Simulation summary

NaGe2N3 (Cmc21), start: r²SCAN; GW (G0W0 from r2SCAN); theoretical band gap: 4.4 eV
LiPbIO6 (P312); r2SCAN+rVV10; theoretical band gap: 1.9 eV
wolframite-type GaTaO4 (P2/c); DD-r2SCANH with spin-orbit coupling; theoretical band gap: 6.0 eV [lab value: band gap 4.61 eV (powder, diffuse reflectance)]
fluorite-type LuH2 (Fm-3m); r2SCAN; theoretical band gap: 0.0 eV [lab value: band gap 0 eV (a metal, no gap)]
ZnAl2Rh2O7 (P-1); TASK; theoretical band gap: 1.7 eV
yttrium magnesium telluride (Y2MgTe4) (Fd-3m); r2SCAN; theoretical band gap: 1.1 eV
PdSeO4 (C2/c); HSE06; theoretical band gap: 3.3 eV
barium scandium indium oxide (Ba2ScInO5) (Ima2); r2SCAN; theoretical band gap: 2.2 eV
α-MgH2 (P42/mnm); HSE06; theoretical band gap: 4.8 eV
lithium dysprosium oxide (LiDyO2) (Pnma); HSE06 (remark: 4f levels left out); theoretical band gap: 6.4 eV
RbBa2Pt (P3m1); r2SCAN+rVV10; theoretical band gap: 0.0 eV
thallium yttrium telluride (TlYTe2) (R-3m); HSE06; theoretical band gap: 1.0 eV
gallium aluminum oxide (GaAlO3) (Pna21); r2SCAN; theoretical band gap: 4.3 eV [lab value: GaAlO3 (alloy, R-3c): band gap 6.45 eV (film, XPS energy-loss onset)]
SrB2O4 (Pbcn); DD-r2SCANH with spin-orbit coupling; theoretical band gap: 9.0 eV
Th3O2N2F2 (P-3m1); HSE06; theoretical band gap: 3.7 eV
CsLi2F3 (Cmc21); DD-r2SCANH with spin-orbit coupling; theoretical band gap: 12.4 eV